DFT results

HSE06 run on TlCs2Cl5 [I4mm], neutral chlorine vacancy (V_Cl) (1-fold site), calculated in a cell of 32 atoms finished: computed widest gap near the Fermi level = 1.912 eV, computed gap between filled and empty levels = 1.116 eV, net spin moment of the cell = 1 μB, largest spin moment on one atom = 0.257 μB
HSE06 run on Tl2SeBr6 [I4/m] finished: computed widest gap near the Fermi level = 2.478 eV, computed gap between filled and empty levels = 2.478 eV
HSE06+D3(BJ) run on In2SeS [P3m1], As substituting for Se (site 2 of 3), 1 in 9 finished: computed widest gap near the Fermi level = 0.513 eV, computed gap between filled and empty levels = 0.243 eV, net spin moment of the cell = 1 μB, largest spin moment on one atom = 0.327 μB
HSE06 run on NbTlOF4 [C2], zirconium incorporated on the niobium sublattice (Zr_Nb), sublattice concentration 1/4 (remark: doubtful: the moment doesn't fit the electron count, so bands are partly filled on this k-mesh) finished: computed widest gap near the Fermi level = 3.529 eV, computed gap between filled and empty levels = 0.000 eV, net spin moment of the cell = 0.746 μB, largest spin moment on one atom = 0.005 μB
r²SCAN+D3(BJ) run on MgCaGe [P4/nmm], arsenic incorporated on the germanium sublattice (As_Ge), sublattice concentration 1/8 (remark: doubtful: the moment doesn't fit the electron count, so bands are partly filled on this k-mesh) finished: computed widest gap near the Fermi level = 0.397 eV, computed gap between filled and empty levels = 0.000 eV
HSE06 run on Sr2H2BrI [P4mm], chlorine incorporated on the bromine sublattice (Cl_Br), sublattice concentration 1/4 finished: computed widest gap near the Fermi level = 4.547 eV, computed gap between filled and empty levels = 4.547 eV
HSE06 run on Rb2ZnPo2 [Ibam, no. 72], Zn-site B, 1 in 6 (remark: doubtful: the moment doesn't fit the electron count, so bands are partly filled on this k-mesh) finished: computed widest gap near the Fermi level = 1.573 eV, computed gap between filled and empty levels = 0.000 eV, net spin moment of the cell = 0.500 μB, largest spin moment on one atom = 0.103 μB
HSE06 run on ordered K0.5Li0.5CuBr2 [I222], sodium incorporated on the lithium sublattice (Na_Li), sublattice concentration 1/4 finished: computed widest gap near the Fermi level = 3.376 eV, computed gap between filled and empty levels = 3.376 eV
r2SCAN run on ramsdellite titania, tellurium incorporated on the titanium sublattice (Te_Ti), sublattice concentration 1/16 finished: computed widest gap near the Fermi level = 1.959 eV, computed gap between filled and empty levels = 1.959 eV; vs experiment: undoped TiO2 (anatase, I41/amd): band gap 3.14 eV (powder, single-beam photoacoustic spectroscopy)
r²SCAN+D3(BJ)-ATM run on Zn3BPO7 [Cm], Se substituting for O (site 1 of 9), 1 in 28 finished: computed widest gap near the Fermi level = 3.491 eV, computed gap between filled and empty levels = 3.491 eV
PBEsol run on Ba2Zn2O2SeTe [P3m1] finished: computed widest gap near the Fermi level = 0.992 eV, computed gap between filled and empty levels = 0.992 eV
GW (G₀W₀@PBE) run on InSc2Y3N6 [Cm], lanthanum incorporated on the yttrium sublattice (La_Y) (site 2 of 3), sublattice concentration 1/6 finished: computed widest gap near the Fermi level = 1.210 eV, computed gap between filled and empty levels = 1.210 eV
SCAN+rVV10 run on Ba3Er2O5Cl2 [I4/mmm], neutral Ba vacancy (12-fold site), 24-atom cell finished: computed widest gap near the Fermi level = 1.363 eV, computed gap between filled and empty levels = 0.000 eV
HSE06 run on Zn3Sc2O6 [R3m], gallium incorporated on the zinc sublattice (Ga_Zn) (site 1 of 3), sublattice concentration 1/9 finished: computed widest gap near the Fermi level = 3.440 eV, computed gap between filled and empty levels = 0.000 eV
r2SCAN run on AgVO3 (silver metavanadate) [C2/c] (remark: doubtful: this method may have relaxed the cell to another structure than the given one) finished: computed widest gap near the Fermi level = 2.003 eV, computed gap between filled and empty levels = 2.003 eV
HSE06 run on Al4Ga12P4SiSb11 [Imm2] finished: computed widest gap near the Fermi level = 0.620 eV, computed gap between filled and empty levels = 0.000 eV
LDA run on WSTe [P1] finished: computed widest gap near the Fermi level = 0.464 eV, computed gap between filled and empty levels = 0.464 eV
DD-RSH-CAM run on RbLaTl2Br6 [R3], Ba substituting for Rb, 1 in 4 finished: computed widest gap near the Fermi level = 4.985 eV, computed gap between filled and empty levels = 0.920 eV, net spin moment of the cell = 1 μB, largest spin moment on one atom = 0.050 μB
GW (G₀W₀@PBEsol) run on Al5Ga2As7 [Imm2] finished: computed widest gap near the Fermi level = 1.779 eV, computed gap between filled and empty levels = 1.779 eV
r2SCAN run on MgTiNi2Sb2 [I-42d] finished: computed widest gap near the Fermi level = 0.441 eV, computed gap between filled and empty levels = 0.441 eV; vs experiment: MgTiNi2Sb2 (alloy, F-43m): band gap 0.22 eV (thermal activation of electrical conductivity)
r²SCANh run on ordered CdS0.375Se0.375Te0.25 [Pm], neutral selenium antisite on the sulfur site (Se_S) (site 2 of 2), calculated in a cell of 32 atoms finished: computed widest gap near the Fermi level = 1.386 eV, computed gap between filled and empty levels = 1.386 eV
r²SCAN+D3(BJ)-ATM run on orthorhombic BeSiN2 [Pna21], Pd substituting for Si, 1 in 16 finished: computed widest gap near the Fermi level = 3.618 eV, computed gap between filled and empty levels = 0.534 eV
HSE06 run on ordered K0.5Na0.5RuO3 [C2/c], cesium incorporated on the potassium sublattice (Cs_K), sublattice concentration 1/4 (remark: not the ground state) finished: computed widest gap near the Fermi level = 2.332 eV, largest spin moment on one atom = 0.488 μB
B3LYP run on LiIO3 (lithium iodate) [P3] finished: computed widest gap near the Fermi level = 5.587 eV, computed gap between filled and empty levels = 5.587 eV; vs experiment: LiIO3 (P63): band gap 4.37 eV (298 K)